BaLu₂ZnO₅ (No. 59) by HSE → calculated band gap 4.21 eV
alpha-LiGaO₂ (No. 166) by HSE → calculated band gap 5.92 eV [experiment: LiGaO2 (orthorhombic, Pna21): band gap = 5.6 eV]
CsICl2 (R-3m) by HSEsol → calculated band gap 3.38 eV
HAsO₃ (No. 1) by r2SCAN+rVV10 → calculated band gap 3.55 eV
Lu₂TiO₅ (No. 62) by r²SCAN → calculated band gap 3.66 eV
NiWN₂ (No. 194) by r2SCAN+rVV10 → calculated band gap 0.00 eV
CrTaO₄ (No. 65) by r2SCAN+U → calculated band gap 1.38 eV [experiment: CrTaO4 (alloy, P42/mnm): band gap = 2.82 eV (UV-vis diffuse reflectance)]
NbVS2 (P21/m), no spin by r²SCAN → calculated band gap 0.00 eV
LiAgI₂ (No. 123) by HSE → calculated band gap 1.77 eV
K2LiFeCl6 (I4/mcm) by r2SCAN+U+rVV10 → calculated band gap 0.52 eV
MgTlBi (Pnma) by r2SCANh → calculated band gap 0.24 eV
BPO₄ (No. 9) by DD-r2SCANH → calculated band gap 11.73 eV
K₂Zn₂Te₃ (No. 38) by HSE → calculated band gap 2.53 eV
V₃O₅ (No. 63) by HSE → calculated band gap 0.00 eV [experiment: V3O5 (semiconducting low-temperature phase, P2/c): optical gap = 0.62 eV (single crystal, 296 K, direct-transition plot, approximate, reflectance)]
BaSiF6 (R-3m), start: r²SCAN by GW (G₀W₀@r2SCAN) → calculated band gap 12.88 eV
CsTaB₂O₆ (No. 31) by HSE06 with spin-orbit coupling → calculated band gap 4.96 eV